Computed values

trigonal Ba3Sc2ZrO9 (P-3m1, trigonal)
functional: AM05
D(E) averaged from about 0.4 eV below to about 0.4 eV above EF: 0.798 states/eV per atom

rhombohedral KB2SbO6 (R-3, rhombohedral), neutral Cu interstitial defect, 40-atom supercell, referenced to the pure elements
functional: BLYP
remark: doubtful: it includes the strain energy of another functional's geometry
defect formation energy: 2.66 eV

stannite Cu2CdSnSe4 (I-42m, tetragonal), Cr substitutional on Sn, 1-in-4 replacement
functional: HSE
calculated widest gap in the density of states around EF: 0.449 eV
calculated HOMO-LUMO gap: 0.449 eV
net spin magnetization integrated over the cell: 2 Bohr magnetons
maximum local spin moment: 2.953 Bohr magnetons
observed: undoped Cu2CdSnSe4 (stannite, I-42m): band gap 0.94 eV (300 K, direct, average or recommended value)

rhombohedral ScIn3GaN5(11-20) (R3m, rhombohedral), slab thickness = 6.9 Å
functional: rMS-RPBEl
ionization potential: 4.67 eV

orthorhombic HfSnS3Se (Imm2, orthorhombic), Br substitutional on S (site 1 of 3), 1-in-12 replacement
functional: GGA-PBEsol
substitutional energy: -0.78 eV

ZrCoCu2 (I4/mmm), neutral Co-on-Cu antisite, 36-atom cell
functional: BEEF-vdW
D(E) averaged from about 0.4 eV below to about 0.4 eV above EF: 0.387 states/eV per atom

tetragonal Mg2ZrRh4Ge (P4/mmm, tetragonal), Nb substitutional on Zr, 1-in-4 replacement
functional: GGA-PBEsol
substitutional energy: 1.23 eV

tetragonal Sc2RuSn(110) (P4/mmm, tetragonal), slab thickness = 6.8 Å
functional: MACE-MPA-0 (machine-learned potential)
E_surf: 1.22 J/m^2

monoclinic Ag4GaSn (C2/m, monoclinic), neutral B interstitial defect, supercell size: 24 atoms
functional: HSE
D(E) averaged from about 0.4 eV below to about 0.4 eV above EF: 0.257 states/eV per atom

Y2GeAs (Cmcm), (001) surface, 4.0 Å film
functional: GGA-PBEsol
ionization potential: 2.82 eV

monoclinic ZrPtSSe3 (Cm, monoclinic), two-dimensional structure, N = 2 layers
functional: MS-PBEl
remark: doubtful
harmonic mean of the directional hole effective masses: 0.500 m_0

orthorhombic BaBF5(100) (Pmn2_1, orthorhombic), slab thickness = 7.4 Å
functional: r²SCAN
E_surf: 0.45 J/m^2

tetragonal Hf4CN3 (P4/mmm, tetragonal)
functional: r²SCAN
D(E) averaged from about 0.2 eV below to about 0.2 eV above EF: 0.260 states/eV per atom

triclinic Cu2HfSe3 (P-1, triclinic), I substitutional on Se (next to 3 Cu and 3 Hf), 1-in-12 replacement
functional: MS-B86bl
calculated widest gap in the density of states around EF: 0.772 eV
calculated HOMO-LUMO gap: 0.000 eV

trigonal TiPt3Se8 (P-3m1, trigonal), neutral Ti on the Pt site (site 1 of 2), supercell size: 36 atoms
functional: rMS-RPBEl
remark: doubtful: the average over energy may be far from the value at the Fermi level itself, and can even change the other way
D(E) averaged from about 0.4 eV below to about 0.4 eV above EF: 0.293 states/eV per atom

1T-HfSe2
functional: GGA-PBEsol
calculated widest gap in the density of states around EF: 0.388 eV
calculated HOMO-LUMO gap: 0.388 eV
observed: band gap 1.22 eV (CdI2-type layered hexagonal, single crystal, 300 K, optical absorption)

trigonal PdNi2InSb (P3m1, trigonal), neutral In vacancy defect, supercell size: 30 atoms
functional: GGA-PBEsol
D(E) averaged from about 0.4 eV below to about 0.4 eV above EF: 0.592 states/eV per atom

Na2CdSTe (P3m1), Hg substituting for Cd, 1 in 9
functional: PET-OMAD-S (machine-learned potential)
substitutional energy: 0.58 eV

orthorhombic Sc4CSe3 (Cmmm, orthorhombic), Y substitutional on Sc (12-fold site), 1-in-16 replacement
functional: DFT-LDA
D(E) averaged from about 0.4 eV below to about 0.4 eV above EF: 0.371 states/eV per atom

monoclinic Ba3Pt7Ga2(100) (C2/m, monoclinic), slab thickness = 4.6 Å
functional: SOGGA
D(E) averaged from about 0.2 eV below to about 0.2 eV above EF: 0.379 states/eV per atom

LaScZn8Ga4 (C2/m)
functional: SOGGA
D(E) averaged from about 0.4 eV below to about 0.4 eV above EF: 0.314 states/eV per atom

tetragonal Cs2TeCl4I2 (I4/mmm, tetragonal), neutral I on the Te site, supercell size: 36 atoms
functional: r2SCAN+rVV10
net spin magnetization integrated over the cell: 1 Bohr magnetons
maximum local spin moment: 0.305 Bohr magnetons

tetragonal Co2NiCu(100) (I-4m2, tetragonal), slab thickness = 5.3 Å
functional: GGA-PBEsol
remark: doubtful
spin polarization P close to the Fermi level: -70.96 %

CaRuCoSi2 (I-4m2), (100) surface, 6.0 Å film
functional: r²SCAN
D(E) averaged from about 0.2 eV below to about 0.2 eV above EF: 0.710 states/eV per atom

tetragonal NbVB(100) (I4/mmm, tetragonal), slab thickness = 6.6 Å
functional: GGA-PBEsol
D(E) averaged from about 0.2 eV below to about 0.2 eV above EF: 0.856 states/eV per atom

hexagonal Ti2Sn (P6_3/mmc, hexagonal), Be substitutional on Sn, 1-in-12 replacement
functional: r²SCAN
lattice constant a: 4.697 Å
lattice parameter c: 5.611 Å
average of the 11 shortest interatomic distances from the doping site: 2.817 Å
relative change in mean atomic volume: -1.543 %

tetragonal Y5Ru4Ga (P4/mmm, tetragonal), neutral Y vacancy defect (8-fold site), 40-atom supercell, referenced to the pure elements
functional: MACE-MPA-0 (machine-learned potential)
defect formation energy: 4.80 eV

monoclinic HfZr7N8 (C2/m, monoclinic), Se substitutional on N (site 4 of 4), 1-in-24 replacement
functional: optB88-vdW
D(E) averaged from about 0.4 eV below to about 0.4 eV above EF: 0.339 states/eV per atom

hexagonal CoV(10-10) (P6_3/mmc, hexagonal), slab thickness = 12.2 Å
functional: GGA-PBEsol
workfunction: 4.54 eV

tetragonal ScGeTaO6(100) (P4_2nm, tetragonal), slab thickness = 4.6 Å
functional: SevenNet-0 (machine-learned potential)
E_surf: 0.83 J/m^2

rhombohedral Ga7N3As4 (R3, rhombohedral), neutral Ga vacancy defect (site 1 of 3), 42-atom supercell, referenced to the pure elements
functional: HSE
remark: doubtful: it includes the strain energy of another functional's geometry
defect formation energy: 3.30 eV

tetragonal CoIrSi4 (P4/mmm, tetragonal), Au substitutional on Ir, 1-in-4 replacement
functional: r²SCAN
lattice constant a: 3.824 Å
lattice parameter c: 5.757 Å
average of the 8 shortest interatomic distances from the doping site: 2.544 Å
relative change in mean atomic volume: 1.740 %